Computed values

formula  space group  system  theory  mean atomic volume [Å3/atom]  measured
CdZnSSe  P3m1, no. 156  (0001) plane strained biaxially by -0.8%  DFT-r2SCAN  23.8  -
SrCu2  I41/amd  -  vdW-DF-C09  21.3  -
rock-salt NaCl  Fm-3m  +0.8% biaxial strain in the (110) plane  DFT (LDA)  20.7  unstrained NaCl (Fm-3m): volume 21.99 Å³/atom (293 K, diffraction)
IrAsTe  Pmn2$_1$, no. 31  (100) plane strained biaxially by -1%  DFT-PBEsol  20.1  -
Ti$_2$RhPtAl$_2$  P$\bar{6}$m2, no. 187  -  rev-vdW-DF2  14.9  -
BaCa$_3$Ge$_8$  R32, no. 155  -  DFT-HSE06  24.9  -
Ba$_2$ZrPdO$_6$  Fm$\bar{3}$m, no. 225  -  DFT-PBEsol  13.4  -
Sr$_2$Hg$_4$AlInSi$_2$  C2, no. 5  -  DFT-HSE06  24.1  -